DFT results

According to DFT-PBE, NdRh2Si2 (I4/mmm) has an energy of formation of -1.08 eV/atom. At the HSEsol level, NaAg3Te2 (P-3m1) shows an energy of formation of -0.28 eV/atom. According to r²SCAN+rVV10, Cs2Be2O(P2O7) (C2/m) has an energy of formation of -2.63 eV/atom. According to r²SCAN+rVV10, monoclinic In2TeS (No. 6) has an energy of formation of -0.55 eV/atom. According to DFT-HSE06, BaYCo2O5 (P4/nmm) has an energy of formation of -2.34 eV/atom. When BaYCo2O5 (P4/mmm) is measured, the formation enthalpy is -2044 kJ/mol, or -2.354 eV per atom (with 5.018 oxygen atoms per formula unit, at 298 K, by solution calorimetry). At the DFT-r2SCAN level, Bi3O4F (P2/c) shows an energy of formation of -1.52 eV/atom. At the r²SCANh level, BaSr4S5 (P4/mmm) shows an energy of formation of -2.47 eV/atom. According to DFT-r2SCAN, YPd2Si2 (I4/mmm) has an energy of formation of -0.98 eV/atom. At the DFT-r2SCAN level, tetragonal Ni2FeSe4 (No. 121) shows an energy of formation of -0.26 eV/atom. According to r²SCAN+rVV10, orthorhombic RbCaBi (No. 62) has an energy of formation of -0.86 eV/atom. According to DFT-r2SCAN, hexagonal LuNi2H6 (No. 191) has an energy of formation of -0.36 eV/atom. At the DFT-HSE06 level, tetragonal Tl2CaSnTe4 (No. 121) shows an energy of formation of -0.66 eV/atom.